Task: estimate the r²SCAN result for Zr2Au (I4/mmm, tetragonal).
Answer: V/N 21.1 Å3/atom
When it is measured, the volume is 20.52 Å³/atom (diffraction).